Task: estimate the rev-vdW-DF2 result for TiHfSSe3 in Pm, No. 6.
Answer: mean density of states in a window of roughly ±0.2 eV centred on EF 0.182 states/eV per atom

Task: estimate the DFT (PBEsol) result for AlRu2Nb in P4/mmm, No. 123.
Answer: mean density of states in a window of roughly ±0.2 eV centred on EF 0.316 states/eV per atom and mean magnitude of the group velocity on the Fermi surface 4.479 10⁵ m/s

Q: What does r2SCAN+SOC give for WSTe in P2/m, No. 10 (cell parameters taken from TiSTe)?
A: The mean density of states in a window of roughly ±0.2 eV centred on EF is 0.419 states/eV per atom.

Q: What does MS-B86bl give for GaMnSc2 in P4/mmm, No. 123?
A: The mean density of states in a window of roughly ±0.2 eV centred on EF is 0.834 states/eV per atom, the mean magnitude of the group velocity on the Fermi surface is 3.157 10⁵ m/s, the spin polarization P close to the Fermi level is -40.30 % and the max. atomic spin moment ms is 3.619 μ_B.

Q: What does DFT (PBEsol) give for GaSnH5 in Immm, No. 71?
A: The mean density of states in a window of roughly ±0.2 eV centred on EF is 0.163 states/eV per atom.

Task: estimate the DFT-LDA result for Sn2AuSr in Cmcm, No. 63.
Answer: mean density of states in a window of roughly ±0.2 eV centred on EF 0.367 states/eV per atom

Task: estimate the DFT (r2SCAN) result for B19 AuTi (+1.5% axial strain in the [010] direction).
Answer: mean density of states in a window of roughly ±0.2 eV centred on EF 0.766 states/eV per atom, mean magnitude of the group velocity on the Fermi surface 3.580 10⁵ m/s, spin polarization P close to the Fermi level 1.63 %, max. atomic spin moment ms 0.900 μ_B, strain energy per atom 1.042 meV atom⁻¹ and uniaxial stress σ (positive in tension) 1.413 GPa
When unstrained AuTi (orthorhombic Pmma) is measured, the ordered moment is 0.15 μB (for Ti, neutron diffraction).

Q: What does BEEF-vdW give for Ga2CdRh2La3 in Amm2, No. 38?
A: The mean density of states in a window of roughly ±0.2 eV centred on EF is 0.799 states/eV per atom.